First-principles data

* rock-salt cesium chloride, -0.5% strain applied along the [111] axis: PBEsol average electronic part of the relative permittivity 2.502, orientationally averaged refractive index in the long-wavelength limit 1.582, optical anisotropy Δn (ne − no) 0.000 [measured: unstrained CsCl (B1, Fm-3m): refractive index = 1.534 (at 589 nm, high-temperature form); unstrained CsCl (Pm-3m): electronic permittivity = 2.6 (square of refractive index)]
* hexagonal InGaS2 (P-6m2): PBE+D3(BJ) (remark: doubtful) average electronic part of the relative permittivity 6.814, orientationally averaged refractive index in the long-wavelength limit 2.610
* ZrSiC2 (P63mc), +2% biaxial strain in the (0001) plane: PBEsol (remark: doubtful) average electronic part of the relative permittivity 13.90, orientationally averaged refractive index in the long-wavelength limit 3.728
* InAl3O6 (R-3): PBEsol+D3(BJ) average electronic part of the relative permittivity 3.482, orientationally averaged refractive index in the long-wavelength limit 1.866, optical anisotropy Δn (ne − no) -0.105
* TlCl (Fm-3m): PBE average electronic part of the relative permittivity 4.044, orientationally averaged refractive index in the long-wavelength limit 2.011, optical anisotropy Δn (ne − no) 0.000 [measured: TlCl (CsCl type, Pm-3m): electronic permittivity = 5.1 (infrared reflectivity oscillator fit); TlCl (Pm-3m): refractive index = 2.198 (at 750 nm)]
* spinel cadmium aluminum selenide: PBE (remark: doubtful) average electronic part of the relative permittivity 8.201, orientationally averaged refractive index in the long-wavelength limit 2.864
* w-boron nitride (P63mc): PBE average electronic part of the relative permittivity 4.608, orientationally averaged refractive index in the long-wavelength limit 2.147, optical anisotropy Δn (ne − no) 0.037 [measured: BN (4-coordinated): refractive index = 2.117 (at 589 nm); BN (F-43m): electronic permittivity = 4.5; BN (hexagonal layered (hBN), P63/mmc): size of the birefringence = 0.9 (single crystal, at 250 nm, optically negative, imaging spectroscopic ellipsometry)]
* wurtzite zinc telluride (P63mc), +1% biaxial (0001) strain at constant perpendicular cell length: PBE (remark: doubtful) average electronic part of the relative permittivity 8.861 [measured: unstrained ZnTe (F-43m): electronic permittivity = 7.4]
* hexagonal cadmium sulphide (P63/mmc): PBEsol (remark: doubtful) average electronic part of the relative permittivity 9.914, orientationally averaged refractive index in the long-wavelength limit 3.149 [measured: CdS (P63mc): electronic permittivity = 5.27 (298 K); CdS (phase not stated): refractive index = 2.5 (average index, visible)]
* gray selenium (Se), +2.4% equibiaxial strain in (0001): PBEsol+D3(BJ) (remark: doubtful) average electronic part of the relative permittivity 18.26, orientationally averaged refractive index in the long-wavelength limit 4.273 [measured: unstrained Se (hexagonal, P3121): refractive index = 2.9 (at 4000 nm, in the basal plane); unstrained Se (trigonal, P3121): electronic permittivity = 7.7 (in the basal plane)]
* rhombohedral perovskite cesium germanium trichloride, +0.75% equibiaxial strain in (0001): PBE (remark: doubtful) average electronic part of the relative permittivity 3.640, orientationally averaged refractive index in the long-wavelength limit 1.908
* cubic Zn4TeSe3 (P-43m): PBEsol (remark: doubtful) average electronic part of the relative permittivity 8.151, orientationally averaged refractive index in the long-wavelength limit 2.855
* tetragonal CsPbBr2I (P4/mmm), -1.6% strain applied along the [110] axis: PBEsol (remark: doubtful: the k-mesh, or the interpolation on it, may be too coarse) average electronic part of the relative permittivity 4.562, orientationally averaged refractive index in the long-wavelength limit 2.136
* orthorhombic Al4PAs2Sb (Pmm2), +1% equibiaxial strain in (001): PBEsol (remark: doubtful) average electronic part of the relative permittivity 10.18, orientationally averaged refractive index in the long-wavelength limit 3.191
* TiSiC2 (Ima2): PBEsol (remark: doubtful) average electronic part of the relative permittivity 13.00
* orthorhombic indium(I) chloride (Cmcm): PBEsol (remark: doubtful) average electronic part of the relative permittivity 7.326, orientationally averaged refractive index in the long-wavelength limit 2.707
* antifluorite rubidium selenide, +2.4% equibiaxial strain in (110): PBEsol+D3(BJ) average electronic part of the relative permittivity 3.383, orientationally averaged refractive index in the long-wavelength limit 1.839
* InAl3N4 (P3m1): PBE+D3(BJ) average electronic part of the relative permittivity 5.260, orientationally averaged refractive index in the long-wavelength limit 2.293
* trigonal InAlN2 (P3m1), +1.5% biaxial (0001) strain at constant perpendicular cell length: LDA (remark: doubtful) average electronic part of the relative permittivity 6.186
* MoSeTe (P-6m2): PBE+D3(BJ) (remark: doubtful) average electronic part of the relative permittivity 17.11, orientationally averaged refractive index in the long-wavelength limit 4.136
* trigonal HgMgS2 (P3m1), uniaxial ε_[0001] = +2%, ε⊥ = 0: PBE (remark: doubtful) average electronic part of the relative permittivity 6.667, orientationally averaged refractive index in the long-wavelength limit 2.582
* tetragonal Al3As2Sb (I-4m2), +2% biaxial (001) strain at constant perpendicular cell length: PBEsol (remark: doubtful) average electronic part of the relative permittivity 11.48, orientationally averaged refractive index in the long-wavelength limit 3.388
* marcasite iron(II) disulfide (Pnnm), +2% equibiaxial strain in (001): LDA (remark: doubtful) average electronic part of the relative permittivity 21.94, orientationally averaged refractive index in the long-wavelength limit 4.684 [measured: unstrained FeS2 (Pa-3): electronic permittivity = 21.32 (infrared reflectivity oscillator fit); unstrained FeS2 (pyrite type, Pa-3): refractive index = 2.5 (at 496 nm)]
* tetragonal Sr2H2ClBr (P4mm), under 12 GPa pressure: PBE+D2 average electronic part of the relative permittivity 4.232, orientationally averaged refractive index in the long-wavelength limit 2.057, optical anisotropy Δn (ne − no) 0.015
* hexagonal SnSSe (P63mc), +1.6% equibiaxial strain in (0001): PBE+D3(BJ) (remark: doubtful) average electronic part of the relative permittivity 10.86
* hieratite (potassium fluorosilicate): PBE average electronic part of the relative permittivity 1.853, orientationally averaged refractive index in the long-wavelength limit 1.361, optical anisotropy Δn (ne − no) 0.000 [measured: refractive index = 1.3391 (I1_1 type, at 589 nm)]
* zinc-blende ZnSe (F-43m), -1% biaxial strain in the (111) plane: PBE (remark: doubtful) average electronic part of the relative permittivity 7.332, orientationally averaged refractive index in the long-wavelength limit 2.708 [measured: unstrained ZnSe (F-43m): electronic permittivity = 5.7, refractive index = 2.4 (mean value)]
* Cu3TeS3Cl (R3m), +2% biaxial strain in the (0001) plane: PBEsol (remark: doubtful) average electronic part of the relative permittivity 11.09, orientationally averaged refractive index in the long-wavelength limit 3.329
* tetragonal SrTiN2 (P4/nmm): PBEsol (remark: doubtful) average electronic part of the relative permittivity 9.730, orientationally averaged refractive index in the long-wavelength limit 3.119
* rutile magnesium fluoride, +1.6% equibiaxial strain in (001): PBE+D3 average electronic part of the relative permittivity 1.997 [measured: unstrained MgF2 (rutile, P42/mnm): electronic permittivity = 1.9]
* AlN (Fm-3m): PBE average electronic part of the relative permittivity 5.184, orientationally averaged refractive index in the long-wavelength limit 2.277, optical anisotropy Δn (ne − no) 0.000 [measured: AlN (P63mc): electronic permittivity = 4.6, refractive index = 2.15 (at 413.3 nm)]
* rock-salt calcium telluride: LDA average electronic part of the relative permittivity 7.108, orientationally averaged refractive index in the long-wavelength limit 2.666, optical anisotropy Δn (ne − no) 0.000